Ga₅N₂As₃ (R3m, No. 160), at 9 GPa by PBE0+SOC -> V/N 16.6 Å3/atom
Mg4Mn4Si3Ge (I4mm), +1% uniaxial strain along [110] by r2SCAN+rVV10 (remark: not the ground state; doubtful: the cells may be in different spin or electronic states, so their differences needn't come from the stated change) -> V/N 16.0 Å3/atom
HfSn₂O₆ (P3̄1m, No. 162), +2.4% uniaxial strain along [0001] by r2SCAN+D3(BJ) -> V/N 12.1 Å3/atom
Pb₄ZnS₄Se (R3m, No. 160) by r2SCAN+rVV10 -> V/N 24.6 Å3/atom
copper(I) arsenide (Pm3̄m, No. 221) by rev-vdW-DF2 -> V/N 24.6 Å3/atom [measured: Cu3As (P-3c1): volume 13.48 Å³/atom (diffraction)]
FeGa₂Te₄ (P4̄2m, No. 111), -1.2% uniaxial strain along [001] by GGA-PBEsol (remark: not the ground state) -> V/N 29.0 Å3/atom
cesium metaniobate (R3m, No. 160) by MACE-MPA-0 (machine-learned potential) -> V/N 16.0 Å3/atom [measured: CsNbO3 (P21/c): volume 18.67 Å³/atom (diffraction)]
CaMgBiI (R3̄m, No. 166) by PET-MAD-S 1.6+D3(BJ) (machine-learned potential) -> V/N 33.9 Å3/atom
Cu₃VSe₃Te (R3m, No. 160) by r2SCAN meta-GGA -> V/N 22.7 Å3/atom
WMoSe₄ (P6̄m2, No. 187) by r2SCAN+rVV10 -> V/N 20.7 Å3/atom
Mo₃WO₁₂ (P1, No. 1) by GGA-PBEsol -> V/N 13.5 Å3/atom
Ba2Ca6Zn3Ag (I4mm) by HSE06 hybrid DFT -> V/N 34.4 Å3/atom
ZrMoCN (P6̄, No. 174) by r2SCAN+SOC -> V/N 12.2 Å3/atom
8H-carborundum by optB88-vdW -> V/N 10.5 Å3/atom [measured: volume 10.34 Å³/atom (8-layer polytype, diffraction)]
WRh₅ (P6̄2m, No. 189) by GGA-PBEsol -> V/N 13.8 Å3/atom
In₂GaN₃ (P3̄m1, No. 164), -1.5% uniaxial strain along [0001] by r2SCAN meta-GGA -> V/N 11.5 Å3/atom
TaNb₂N (C2/m, No. 12) by HSE06 hybrid DFT -> V/N 14.7 Å3/atom
AlBP₂ (P3m1, No. 156) by PBEsol+D3(BJ) -> V/N 15.4 Å3/atom
CoNi₃Si₈ (Pm3̄m, No. 221), -0.75% uniaxial strain along [110] by MACE-MPA-0 (machine-learned potential) -> V/N 13.2 Å3/atom
TiWAl (Cmcm, No. 63) by vdW-DF2 -> V/N 16.5 Å3/atom
BeAg₂GeTe₄ (I4̄2m, No. 121) by MACE-MPA-0 (machine-learned potential) -> V/N 29.6 Å3/atom
Ca₂STe (R3̄m, No. 166) by HSE06 hybrid DFT -> V/N 27.6 Å3/atom
CsK₂Co₃Se₆ (C2/m, No. 12) by DFT-LDA -> V/N 20.9 Å3/atom
BaAgSnSb (Cmcm, No. 63) by GGA-PBEsol -> V/N 28.9 Å3/atom